DFT results

SnMoSe$_2$Te$_2$ in P$\bar{6}$m2 | rev-vdW-DF2 | volume: 25 Å³/atom
gamma-Ca2SiO4 in Pnma, -1.5% biaxial strain in the (001) plane | r²SCAN | volume: 14 Å³/atom; vs expt.: unstrained Ca2SiO4 (Pnma): volume = 14.02 Å³/atom (diffraction)
HgZn$_2$O$_3$ in Cm | PBEsol | volume: 14 Å³/atom
sphalerite (zinc(II) sulfide) | r²SCAN | volume: 19 Å³/atom; vs expt.: volume = 19.78 Å³/atom (diffraction)
AuAl2 in P-3m1 | PBEsol | volume: 17 Å³/atom; vs expt.: AuAl2 (Fm-3m): volume = 18.00 Å³/atom (diffraction)
SnGeTe$_2$ in R$\bar{3}$m, biaxially strained by +0.8% in the (0001) plane | r²SCAN | volume: 30 Å³/atom
GaAlAs2 in Cm, -0.8% uniaxial strain along [100] | MACE-MPA-0+D3(BJ) (machine-learned potential) | volume: 23 Å³/atom
Ba$_2$ScVN$_4$ in P4mm | PBE | volume: 17 Å³/atom
fcc iridium, 12 GPa | PBE | volume: 14 Å³/atom; vs expt.: Ir (Fm-3m) at ambient pressure: volume = 14.15 Å³/atom (diffraction)
CuPt-type InGaAs$_2$ | PBE | volume: 27 Å³/atom
GeSi3O8 in Immm, +1.5% biaxial strain in the (010) plane | PET-OMat-S (machine-learned potential) | volume: 9 Å³/atom
beta′-MgAg | PW91 | volume: 19 Å³/atom; vs expt.: volume = 16.85 Å³/atom (diffraction)
AuCuSn$_2$ in R3, biaxially strained by +1% in the (0001) plane | r²SCAN | volume: 21 Å³/atom
Ag$_2$CuSn in P3m1, 8 GPa | PBEsol | volume: 16 Å³/atom
HgPSe$_3$ in C2/m, biaxially strained by +1% in the (001) plane | PBE+D3(BJ) | volume: 25 Å³/atom; vs expt.: unstrained HgPSe3 (C2/c): volume = 25.06 Å³/atom (diffraction)
calcite calcium carbonate, biaxially strained by +1.6% in the (0001) plane | PBEsol | volume: 12 Å³/atom; vs expt.: unstrained CaCO3 (R-3c): volume = 12.25 Å³/atom (295 K, diffraction)
Al$_2$NP in P3m1, 4.5 GPa | PET-OMAD-S (machine-learned potential) | volume: 14 Å³/atom
beta-tin(IV) nitride | r²SCAN+rVV10 | volume: 17 Å³/atom
theta-Al$_2$Cu | PET-MAD-S 1.6 (machine-learned potential) | volume: 14 Å³/atom; vs expt.: volume = 14.96 Å³/atom (diffraction)
Fe$_3$PdN in Pm$\bar{3}$m, biaxially strained by -2.4% in the (001) plane | MACE-MPA-0 (machine-learned potential) | volume: 11 Å³/atom
hexagonal perovskite cesium magnesium trichloride, biaxially strained by +1% in the (0001) plane | PBE | volume: 31 Å³/atom
CsCl-type CaTl | PET-OMat-S (machine-learned potential) | volume: 30 Å³/atom; vs expt.: volume = 28.47 Å³/atom (diffraction)
CsCl-type LiAu in Pm-3m, +3% biaxial strain in the (111) plane | PBEsol | volume: 15 Å³/atom
cuprite dicopper oxide | LDA | volume: 12 Å³/atom; vs expt.: volume = 12.96 Å³/atom (diffraction)